According to WC, Cd₂InSbO₆ [R3, no. 146] has a computed lowest direct bandgap of 0.684 eV.

At the GGA-PBEsol level, CsIn₃ [I4̄m2, no. 119] (-1.5% uniaxial strain along [001]) shows a volume per atom of 34.0 Å³ per atom. In experiments on unstrained CsIn3 (I-4m2), the volume is 34.77 Å³/atom (diffraction).

According to r²SCAN, Al₆VCrMn₈ [I4/mmm, no. 139] (remark: doubtful) has a S-wave velocity of the polycrystalline material of 3.523 km/s and a Debye characteristic temperature from elastic data of 480.8 K.

At the HSE level, Os₄Pt₅ [I4/mmm, no. 139] shows a density of states N(E) averaged over approximately E_F ± 0.2 eV of 0.679 states/eV per atom.

According to GGA-PBEsol, Mg₆Rh₂Pt [P3̄m1, no. 164] has a frequency of the lowest Γ-point optical mode (negative values denote imaginary frequencies) of 68.66 cm⁻¹, a reflectance R at λ = 589 nm of 53.92 %, a n(589 nm) of 2.408, an extinction coefficient at 589 nm of 3.048 and an extinction coefficient at 193 nm of 1.552.

According to mBEEF, high-pressure clinoenstatite (magnesium metasilicate) (-1% biaxial strain in the (100) plane) has a median energy of optical transitions of 14.06 eV.

According to r²SCAN+D3(BJ), PtV2S6 [C2/m] (at 3 GPa) has a density of states N(E) averaged over approximately E_F ± 0.2 eV of 0.167 states/eV per atom.

At the MACE-MPA-0 (machine-learned potential) level, K₂Hf₂O₅ [C2/m, no. 12] (remark: without LO-TO splitting) shows a highest-frequency Γ mode without LO–TO splitting of 753 cm⁻¹.

At the PBEsol+DMFT level, C10H24N2NiO6 [C2] (at 4 GPa) shows a maximum PM-phase persistent d-shell moment of 1.848 μ_B and a highest instantaneous on-site magnetic moment of the d electrons of 1.890 μ_B.

At the r²SCAN level, Hf₂VPt [P4/mmm, no. 123] shows a volume per atom of 17.7 Å³ per atom.

According to GGA-PBEsol, V2MoO6 [P-31m] (+2.4% biaxial strain in the (0001) plane) has a computed bandgap of 0.00 eV.

According to r²SCAN, güggenite (MgCu₂O₃) (-1% uniaxial strain along [100]) has a unit-cell edge length a of 3.987 Å, a length of lattice vector b of 9.379 Å, a cell length c of 3.173 Å, a theoretical density of 5.582 g/cm^3, a mean nearest-neighbor separation of 1.936 Å and a shortest Cu nearest-neighbour distance of 1.908 Å. Measurements on MgCu2O3 (Pmmn) find a = 4, b = 9.35, c = 3.19 Å (diffraction, on the paper's own axes).

According to r²SCAN+D3(BJ), C₆H₂F₄O₂ [P2₁/c, no. 14] (at 2 GPa) has a CBM effective mass of 0.60 m_e.

According to HSE, HfZrNbN₃ [P3m1, no. 156] (on the lattice of HfTiNbN3) has a density of states N(E) averaged over approximately E_F ± 0.2 eV of 0.263 states/eV per atom.

According to GGA-PBEsol, Rb₂CsRuF₆ [Fm3̄m, no. 225] has a net magnetic moment μ of 0.10 Bohr magnetons per atom.

At the r²SCAN level, Ti₂Co₂SiGe [Pm, no. 6] (Pm order with 42% unlike pairs) shows a density of states N(E) averaged over approximately E_F ± 0.4 eV of 0.708 states/eV per atom and an E − E(Pmc21 order, 25% unlike pairs) of 0.002 meV/atom.

At the r²SCAN level, CaAgBi [P6̄m2, no. 187] (on the lattice of CaAgSb) shows a density of states N(E) averaged over approximately E_F ± 0.2 eV of 0.255 states/eV per atom.

At the SG4 level, BaCuSbTe₃ [P2₁/m, no. 11] shows a computed bandgap of 0.39 eV.

According to GGA-PBEsol, GaB₄P₅ [R3m, no. 160] (-1% biaxial strain in the (0001) plane) has a volume per atom of 12.8 Å³ per atom.

According to PET-OMAD-S+D3(BJ) (machine-learned potential), Ca2Al2Te5 [P-3m1] (-1.6% biaxial strain in the (0001) plane) has a volume per atom of 29.8 Å³ per atom.

According to r²SCAN+rVV10, Cr₂Se₂ClI [Pmm2, no. 25] (+3% biaxial strain in the (001) plane) has a maximum first-shell bond length around iodine of 2.701 Å and a strain perpendicular to the (001) plane of -2.961 %.

According to GGA-PBEsol, Ag₂BiPO₆ [C2/m, no. 12] has a density of states N(E) averaged over approximately E_F ± 0.4 eV of 0.474 states/eV per atom.

At the SCAN level, IrSnSe₄ [P2/m, no. 10] shows a density of states N(E) averaged over approximately E_F ± 0.2 eV of 0.382 states/eV per atom.

At the PBEsol+D3(BJ) level, orthorhombic zinc germanium nitride (+2% uniaxial strain along [001]) shows a directionally averaged hole effective mass (harmonic mean) of 0.470 m_e.

At the GGA-PBEsol level, Y₂CoWO₆ [R3̄, no. 148] shows a theoretical density of 7.535 g/cm^3, a mean nearest-neighbor separation of 2.038 Å, a unit-cell edge length a of 5.625 Å, a cell length c of 12.46 Å and an average nearest-neighbor distance at the 6-coordinate W site of 1.986 Å.

At the HSE level, Hg₃ZnS₂Se₂ [Cmm2, no. 35] (-2% uniaxial strain along [100]) shows a computed lowest direct bandgap of 0.607 eV.

According to HSE, Ti₄NiAl₅ [P4/mmm, no. 123] has a heat of formation of -0.52 eV per atom.

At the r²SCAN50 level, CaZnSiGeN4 [I-4] (+2% biaxial strain in the (001) plane, other dimensions held) shows a computed lowest direct bandgap of 6.555 eV.

According to MACE-MPA-0 (machine-learned potential), MgFe₂B₂ [I4/mmm, no. 139] (remark: not the ground state; without LO-TO splitting) has a highest-frequency Γ mode without LO–TO splitting of 384 cm⁻¹.

According to r²SCAN, nickel digermanide [Cmce, no. 64] (+1% biaxial strain in the (010) plane) has a density of states N(E) averaged over approximately E_F ± 0.4 eV of 0.359 states/eV per atom and a mean in-plane stress σ_∥ (positive = tensile) of 2.294 GPa.

According to r²SCAN, TaMoCo [I4mm, no. 107] (remark: doubtful) has a bulk modulus of 220 GPa.

According to GGA-PBEsol, BaAl2O4 [P6322] (+2.4% uniaxial strain along [0001]) has a CBM effective mass of 0.43 m_e.